## Ni4GeSi [P4/mmm]
MS-PBEl results
formation enthalpy: -0.26 eV/atom

## Sc2Au3Ag [P4mm]
DFT-PBEsol results
formation enthalpy: -0.74 eV/atom

## In2Ga2AlN5 [R3m]
rev-vdW-DF2 results
formation enthalpy: -0.47 eV/atom

## BeZn3Se4 [P-43m]
PET-OMAD-S (machine-learned potential) results
formation enthalpy: -0.69 eV/atom

## Fe3PbSb2 [P-6m2]
BEEF-vdW results
formation enthalpy: 0.21 eV/atom

## Mg4ZnSe5 [I-4m2]
WC results
formation enthalpy: -1.12 eV/atom

## Li4CuNBr2 [Immm]
SCAN+rVV10 results
formation enthalpy: -1.15 eV/atom

## NiCoGa2 [P4/mmm]
DFT-r2SCAN results
formation enthalpy: -0.26 eV/atom

## Cu2In2STe3 [C2]
PET-MAD-S 1.6 (machine-learned potential) results
formation enthalpy: -0.42 eV/atom

## Sr2CaSbBr2Cl [P4/mmm]
PET-OMAD-S (machine-learned potential) results
formation enthalpy: -1.85 eV/atom

## Li2TlAsO4 [I-42m]
DFT-PBEsol results
formation enthalpy: -1.58 eV/atom

## BaNiLiGa [R3m]
rSCAN results
remark: doubtful: it includes the strain energy of another functional's geometry
formation enthalpy: -0.21 eV/atom

## gallium(III) telluride (Ga2Te3) [C2/m]
r²SCAN+D3(BJ) results
formation enthalpy: -0.28 eV/atom
experiment: Ga2Te3 (α, F-43m): formation enthalpy -239 kJ/mol

## Ni2Sn [Fd-3m]
SevenNet-0 (machine-learned potential) results
formation enthalpy: -0.05 eV/atom

## RbKAg2Te2 [P-3m1]
DFT-PBEsol results
formation enthalpy: -0.61 eV/atom

## Y3ZnHgIn [I4/mmm]
DFT-r2SCAN results
formation enthalpy: -0.54 eV/atom

## In3AlP3As [Cm]
DFT-r2SCAN results
formation enthalpy: -0.46 eV/atom

## AgLiSn2Br6 [R3]
DFT (LDA) results
remark: doubtful: it includes the strain energy of another functional's geometry
formation enthalpy: -1.03 eV/atom

## InAl2As2Bi [Pm]
DFT-PBEsol results
formation enthalpy: -0.15 eV/atom

## BaSrAg2Ge6 [Amm2]
PET-OMAD-S (machine-learned potential) results
formation enthalpy: -0.36 eV/atom

## famatinite Cu3SbS4 [I-42m]
r²SCAN+SOC results
remark: doubtful: it includes the strain energy of another functional's geometry
formation enthalpy: -0.33 eV/atom
experiment: formation enthalpy -248 kJ/mol (powder, 298 K, EMF)

## MgLa2SiO6 [I4/m]
DFT-HSE06 results
formation enthalpy: -3.33 eV/atom

## CoBiTe [Pmn2_1]
r²SCAN+rVV10 results
formation enthalpy: -0.08 eV/atom

## TiNbGaC [P-6m2]
PET-OMat-S (machine-learned potential) results
formation enthalpy: -0.69 eV/atom